Calculated properties

Q: What does r2SCAN+rVV10 give for K3Ta2AsSe11 in Cc, no. 9?
A: The mean atomic volume is 27.6 Å3/atom.
In the lab, it shows a volume of 27.78 Å³/atom (diffraction).

Q: What does r2SCAN0 give for FePS3 in C2/m, no. 12?
A: The mean atomic volume is 20.8 Å3/atom.
When FePS3 (C2/m) is measured, the volume is 19.73 Å³/atom (diffraction).

Task: estimate the rev-vdW-DF2 result for dysprosium copper germanide (DyCuGe) in P6_3mc, no. 186.
Answer: mean atomic volume 18.6 Å3/atom

Task: estimate the r2SCAN+D3 result for MnNi intermetallic in P4/mmm, no. 123.
Answer: mean atomic volume 12.3 Å3/atom
Experiment gives it a volume of 11.89 Å³/atom (diffraction).